Computed values

Compound & Symmetry & experimental value & Method & Remark & Average volume per atom [Å3/atom] \\
\hline
LaGa4Al & Cmcm & - & SevenNet-0 (machine-learned potential) & - & 20.4 \\
Ta$_{2}$ZrC & Cmmm, no. 65 & - & GGA-PBEsol & - & 15.9 \\
CrSnAgSe$_{3}$ & Cmcm, no. 63 & - & PET-OMat-S (machine-learned potential) & - & 24.3 \\
MgKSbBr$_{6}$ & P312, no. 149 & - & OFR2 & - & 33.2 \\
NiCu$_{3}$Se$_{4}$ & P$\bar{4}$3m, no. 215 & - & HSE & - & 22.1 \\
CsK2Li3Se3O12 & Imm2 & - & GGA-PBEsol & doubtful: the cell's symmetry or starting geometry may have kept it from a lower structure & 18.9 \\
Ba$_2$LuWO$_6$ & Fm$\bar{3}$m & - & r²SCAN & - & 14.4 \\
NaLi2WO3F3 & R3 & - & GGA-PBEsol & - & 11.3 \\
Al$_{2}$NiCo$_{5}$ & Amm2, no. 38 & - & SevenNet-l3i5 (machine-learned potential) & - & 11.4 \\
ErPd2In & Fm-3m & volume = 18.63 Å³/atom (diffraction) & GGA-PBEsol & - & 18.6 \\
CoCu$_{2}$Br$_{4}$ & I$\bar{4}$2m, no. 121 & - & MACE-MPA-0 (machine-learned potential) & - & 26.3 \\
Al$_{4}$Ag$_{5}$ & I4/mmm, no. 139 & - & EAM (force field) & - & 16.7 \\